r2SCAN gives a neutral Se vacancy (4-fold site) in a sheet of SrHfSe6 (32-atom cell, from the pure elements) (remark: doubtful: it includes the strain energy of another functional's geometry) an energy of formation of 0.3 eV. When GaN (P63mc) is measured, the ionisation energy is 7.5 eV (p-type; sum of electron affinity and band gap). PBEsol predicts that the (110) surface of zinc-blende GaN (F-43m) (15.9 Å film) has an ionization energy of 5.8 eV. HSE06@PBE gives kyawthuite (BiSbO4) a calculated largest E_g near the Fermi energy of 4.317 eV and a calculated occupied-unoccupied gap of 4.317 eV. PBE gives the Hf_{Sc} defect in ScFeO3 (R32) (1 out of 8) (remark: not the ground state) a cell spin magnetic moment of 35 μ_B and a maximum local spin moment of 3.970 μ_B. Experimentally, NaBr (Fm-3m) has a formation enthalpy of -361 kJ/mol (cubic, 298 K). LDA gives B1 NaBr a heat of formation of -1.8 eV/atom. PBE gives Pb2MgSeTe2(110) surface (I4mm) (12.6 Å thick film) an electron affinity of 3.9 eV. r2SCAN predicts that the neutral v_{Nb} defect in Nb3S4 (P63/m) (supercell of 28 atoms) has a near-Fermi-level density of states (DOS, window half-width ≈ 0.4 eV) of 0.418 states/eV per atom. rev-vdW-DF2 predicts that the neutral Al_{Ga} defect in AuGaAl (I-4m2) (+4.5% biaxial (001) strain, 24-atom supercell, elemental reference states) (remark: doubtful: it includes the strain energy of another functional's geometry) has an energy of formation of -0.4 eV. PBE predicts that In2Al3As4Sb(11-20) surface (R3m) (4.3 Å thick film) has an E_surf of 0.4 J/m^2. In the lab, HfSiO4 (I41/amd) shows a formation enthalpy of -2050.6 kJ/mol (hafnon (zircon structure), 298 K, drop solution calorimetry). r2SCAN predicts that hafnon (HfSiO4) has a heat of formation of -3.5 eV/atom. PBEsol gives PbSO3(010) surface (P21/m) (5.3 Å thick film) an E_surf of 0.3 J/m^2. PBEsol gives AuAlTe2(11-20) surface (P3m1) (4.4 Å thick film) an ionization energy of 5.5 eV. PBEsol gives the (010) surface of In4P3As (Cm) (10.5 Å film) an electron affinity of 4.0 eV. PBE+D3(BJ) predicts that α-Ga(010) surface (15.5 Å thick film) (remark: doubtful) has a near-Fermi-level density of states (DOS, window half-width ≈ 0.2 eV) of 0.502 states/eV per atom. MACE-MPA-0 (machine-learned potential) gives ZnCdSiGeO6 (R3) an elastic-constant Debye temperature T_D of 616.2 K. PBE predicts that the neutral v_{N} defect (site 1 of 4) in TiMoN2 (P3m1) (32-site supercell, all Δμ = 0 relative to the elemental phases) (remark: doubtful: it includes the strain energy of another functional's geometry) has an energy of formation of 3.3 eV. PBEsol predicts that the (010) surface of Cu2InAlO4 (C2/m) (7.6 Å film) has a calculated E_g of 0.3 eV. GFN1-xTB (tight binding) gives Ge (P-3m1) (at a (0001) biaxial strain of +1.5%) a calculated occupied-unoccupied gap of 0.000 eV. PBE predicts that a (11-20)-oriented film of CoFe (roughly 9 Å in thickness, outermost Fe sites occupied by Mo) (remark: doubtful) has a net magnetic moment μ of 1.1 μB/atom. When NaH (Fm-3m) is measured, a = 4.883 Å (298 K, synchrotron powder diffraction) and the density is 1.396 g/cm³ (rock-salt). PBEsol gives NaH (Fm-3m) a cell parameter a of 4.791 Å, a ρ_calc of 1.450 g/cm3, a nearest-neighbor distance averaged over all atoms of 2.395 Å and an average distance d_avg from Na to the 6 nearest atoms of 2.395 Å. LDA predicts that a neutral Ti vacancy in ZrTiN2 (P4/mmm) (32-atom cell) has a near-Fermi-level density of states (DOS, window half-width ≈ 0.4 eV) of 0.395 states/eV per atom. PBEsol predicts that TiIrSi2(001) surface (P21/m) (6.0 Å thick film) has an E_surf of 2.2 J/m^2. PBE predicts that TiW2 (Fmmm) has a near-Fermi-level density of states (DOS, window half-width ≈ 0.2 eV) of 1.016 states/eV per atom and a mean Fermi speed of 4.453 10⁵ m/s. PBEsol predicts that the (010) surface of W2MoGeSi5 (Cm) (9.1 Å film) has a nearest-neighbor distance averaged over all atoms of 2.531 Å, a vertical distance between the film's topmost and bottommost nuclei of 7.331 Å and a shortest interatomic distance d_min of 2.480 Å. PBE+D3(BJ) gives a sheet of WSTe (P-3m1) (5 layers) (remark: doubtful) an electron affinity of 4.7 eV. LDA predicts that the neutral v_{As} defect (site 4 of 4) in In5NAs4 (Cm) (30-site supercell, all Δμ = 0 relative to the elemental phases) (remark: doubtful: it includes the strain energy of another functional's geometry) has an energy of formation of 2.2 eV. LDA gives Te substituting for S (next to 3 Nb) in NbSnS4 (P-3m1) (1 in 16) a near-Fermi-level density of states (DOS, window half-width ≈ 0.4 eV) of 0.314 states/eV per atom. SevenNet-l3i5 (machine-learned potential) gives IrCoSi4(11-20) surface (R-3m) (7.7 Å thick film) an E_surf of 1.3 J/m^2. rev-vdW-DF2 gives a two-dimensional structure of MoSSe (Cm) (2L) a direction-averaged hole mass m_h (harmonic mean) of 1.436 m0. PET-OMat-S+D3(BJ) (machine-learned potential) predicts that ordered Cd0.5Zn0.5Cl2 (C2/m) has a cell volume per atom of 23 Å^3/atom. Experimentally, MoO3 (Pnma) has a volume of 12.69 Å³/atom (diffraction). LDA+U gives MoO3 (Ama2) a cell volume per atom of 15 Å^3/atom. LDA predicts that the neutral v_{Al} defect (next to 6 Al, 3 Nb and 3 Ti) in Ti3NbAl2C2 (P3m1) (supercell of 32 atoms) has a near-Fermi-level density of states (DOS, window half-width ≈ 0.4 eV) of 0.492 states/eV per atom.